crystal & symmetry & case & functional & result & experiment \\
\hline
fluorite-type PbF$_{2}$ & - & - & PBE0@PBE & calculated widest gap near the Fermi level 6.450 eV; calculated gap between filled and empty levels 6.450 eV & band gap = 5.0 eV (CaF2 type, approximate) \\
ordered Mg$_{0.75}$Zn$_{0.25}$O & Pm$\bar{3}$m & - & PBE+D3(BJ) & calculated widest gap near the Fermi level 2.357 eV; calculated gap between filled and empty levels 2.357 eV & - \\
SnS$_{2}$ & I4$_{1}$/amd & $\mathrm{N_{S}}$ center, site fraction 1/16 & HSE06@PBE & calculated widest gap near the Fermi level 1.670 eV; calculated gap between filled and empty levels 1.670 eV; net spin moment of the cell 1 μB; largest spin moment on one atom 0.284 μB & undoped SnS2 (2H): band gap = 2.18 eV \\
ordered W$_{0.5}$Mo$_{0.5}$O$_{3}$ & P4mm & $\mathrm{Mo_{W}}$[0] center, supercell size: 32 atoms & HSE06 & calculated widest gap near the Fermi level 1.089 eV; calculated gap between filled and empty levels 1.089 eV & - \\
stannite Cu$_{2}$CdSnSe$_{4}$ & I$\bar{4}$2m & - & PBE & calculated widest gap near the Fermi level 0.504 eV; calculated gap between filled and empty levels 0.000 eV & band gap = 0.96 eV \\
ordered Sc$_{0.75}$In$_{0.25}$N & Cmmm & $\mathrm{V_{N}}$[0] center (next to 1 In and 5 Sc), supercell size: 32 atoms & PBEsol & calculated widest gap near the Fermi level 0.350 eV; calculated gap between filled and empty levels 0.000 eV & - \\
LuScSi2O7 & C2 & neutral O vacancy (site 1 of 4), 33-atom cell & PBEsol & calculated widest gap near the Fermi level 2.923 eV; calculated gap between filled and empty levels 2.923 eV & - \\
Cd$_{3}$Be$_{2}$S$_{5}$ & Cm & - & HSE06@PBE & calculated widest gap near the Fermi level 2.540 eV; calculated gap between filled and empty levels 2.540 eV & - \\